## ordered Si$_{0.625}$Ge$_{0.375}$ (space group No. 215)
PBE results
shear modulus (Hill average): 56.23 GPa
Young's modulus (Hill average): 136.0 GPa
elastic constant C11: 134.6 GPa
elastic constant C12: 49.54 GPa
elastic constant C44: 67.78 GPa

## Hf$_3$Se$_4$Te$_2$ (space group No. 164)
PBEsol results
remark: doubtful: it includes the strain energy of another functional's geometry
formation energy: -1.15 eV/atom

## PtNi3SiGe3 (space group Pm)
r2SCAN results
formation energy: -0.36 eV/atom

## KScNb$_2$O$_6$ (space group No. 38)
MACE-MPA-0 (machine-learned potential) results
remark: without LO-TO splitting
highest zone-center phonon frequency: 611 cm-1

## RhNiAl$_2$ (space group No. 123), +2.4% uniaxial strain parallel to [001]
MACE-MPA-0 (machine-learned potential) results
remark: without LO-TO splitting
highest zone-center phonon frequency: 349 cm-1

## CoNi$_2$Cu$_2$ (space group No. 166), -1.5% biaxial strain in (0001), no Poisson relaxation
PBEsol results
net magnetic moment: 0.52 μB/atom

## InGa4As5 (space group R3m)
GFN1-xTB (tight binding) results
shear modulus (Hill average): 26.46 GPa
Young's modulus (Hill average): 68.92 GPa
elastic constant C11: 97.08 GPa
elastic constant C12: 39.47 GPa
elastic constant C13: 35.18 GPa
elastic constant C33: 110.0 GPa

## CoPt2NiSi2 (space group R3m)
rev-vdW-DF2 results
density of states within about 0.2 eV of the Fermi level: 0.318 states/eV per atom

## SnGe$_2$ (space group No. 156)
r2SCAN results
density of states within about 0.4 eV of the Fermi level: 0.081 states/eV per atom

## Ir2AgCuAl12 (space group P3m1), at 15 GPa
vdW-DF-C09 results
density of states within about 0.4 eV of the Fermi level: 0.321 states/eV per atom

## Ga$_6$NAs$_5$ (space group No. 156)
GFN1-xTB (tight binding) results
elastic constant C44: 23.42 GPa
Poisson's ratio (Hill average): 0.309
Vickers hardness (empirical estimate): 4.020 GPa
longitudinal speed of sound in a polycrystal: 4.367 km/s
transverse speed of sound in a polycrystal: 2.294 km/s
elastic Debye temperature: 272.3 K

## HAlO$_2$ (space group No. 205), P213 starting geometry
PET-MAD-S 1.6 (machine-learned potential) results
volume: 6.7 Å³/atom
measured: HAlO2 (Pnma): volume 7.38 Å³/atom (diffraction)